Simulation summary

Task: estimate the DFT (LDA) result for VNbP<sub>2</sub> in Imm2, orthorhombic (-4.5% equibiaxial strain in (001), other strain components zero).
Answer: calculated band gap 0.00 eV

Q: What does DFT-PBE give for LiCsBr2 in P4/mmm?
A: The calculated band gap is 2.79 eV.

Task: estimate the DFT-r2SCAN result for silver gallium ditelluride (AgGaTe<sub>2</sub>) in P4/mmm, tetragonal (under 1 GPa pressure).
Answer: calculated band gap 0.00 eV
When AgGaTe2 (chalcopyrite, I-42d) at ambient pressure is measured, the band gap is 1.32 eV (298 K, direct).

Task: estimate the GW (G0W0@PBE) result for GaInO<sub>3</sub> in R3c, rhombohedral.
Answer: calculated band gap 3.09 eV
In experiments on GaInO3 (β-Ga2O3 type, C2/m), the band gap is 3.3 eV (approximate).

Task: estimate the DFT-PBE result for beta-trisilicon tetranitride (ε<sub>biax</sub> = +0.8% in the (0001) plane).
Answer: calculated band gap 4.44 eV
Measurements on unstrained Si3N4 (amorphous) find a band gap of 5.0 eV (298 K).

Task: estimate the HSE06@PBE result for Ge<sub>3</sub>Si<sub>3</sub>N<sub>8</sub> in R-3m, rhombohedral (ε<sub>biax</sub> = +1% in the (0001) plane).
Answer: calculated band gap 2.78 eV

Task: estimate the PBEsol+D3(BJ) result for AlAg<sub>2</sub>Li in P4/mmm, tetragonal (P4/mmm ordering, 67% unlike pairs).
Answer: calculated band gap 0.00 eV

Q: What does r²SCAN+D3(BJ) give for HSe in P4<sub>1</sub>2<sub>1</sub>2, tetragonal?
A: The calculated band gap is 2.71 eV.

Task: estimate the DFT-r2SCAN result for ZrHf<sub>3</sub>O<sub>8</sub> in P-42m, tetragonal (under uniaxial strain of -3% in the [001] direction).
Answer: calculated band gap 4.67 eV

Q: What does DFT-PBE give for AgPd3Zn4 in R-3m?
A: The calculated band gap is 0.00 eV.

Q: What does DFT-PBE give for nickel ditelluride (NiTe<sub>2</sub>) in P6<sub>3</sub>/mmc, hexagonal?
A: The calculated band gap is 0.00 eV.
Measurements on NiTe2 (P-3m1) find a band gap of 0 eV (a metal, no gap).

Task: estimate the DFT-PBE result for Zr2Ge2SeO in P4mm (on the lattice of Zr2Ge2SO).
Answer: calculated band gap 0.00 eV